DFT results

Compound & Space group & Case & Method & Remark & Result & experiment \\
\hline
layered perovskite K2MgF4 & - & - & PET-MAD-S 1.6 (machine-learned potential) & - & ΔHf -3.43 eV per atom & - \\
orthorhombic CoSnH3 & Cmcm, #63 & - & PET-OMat-S (machine-learned potential) & doubtful: it includes the strain energy of another functional's geometry & ΔHf 0.15 eV per atom & - \\
marcasite-type OsP2 & - & +2% uniaxial strain along [100] & GW (G₀W₀@PBE) & - & theoretical energy band gap 0.91 eV & unstrained OsP2 (Pnnm): optical gap = 1.2 eV (ceramic, 298 K, approximate, sintered sample, diffuse reflectance) \\
NaAgCl2 & P4/mmm & - & PBEsol & - & c13 26.74 GPa; c33 69.95 GPa; c44 9.74 GPa; νH 0.356; longitudinal wave velocity of the polycrystalline aggregate 3.797 km/s; shear sound speed (polycrystalline) 1.795 km/s & - \\
monoclinic Ti3MoSi3Ge & Pm, #6 & +1.5% biaxial strain in the (001) plane & PBE & - & longest Mo–neighbour distance in the first coordination sphere 2.810 Å; strain perpendicular to the (001) plane -1.598 % & - \\
Cs2CuF6 & Fm-3m & -4.5% biaxial strain in the (001) plane & PBEsol & - & magnetic moment 0.11 μB per atom & - \\
Sc2GaAlO6 & R3 & - & PBE & - & effective mass of electrons 0.61 m_e & - \\
hexagonal close-packed Zr & - & - & PBE & - & c33 164.6 GPa; c44 25.71 GPa; νH 0.338; longitudinal wave velocity of the polycrystalline aggregate 4.638 km/s; shear sound speed (polycrystalline) 2.296 km/s; θD from elastic constants 268.3 K & C33 = 165 GPa (hcp, single crystal), C44 = 32.1 GPa (α, single crystal), Poisson's ratio = 0.34 (polycrystal, 295 K), longitudinal speed of sound = 4.65 km/s (polycrystal, 293 K), transverse speed of sound = 2.3 km/s, Debye temperature = 291 K (α (hcp)) \\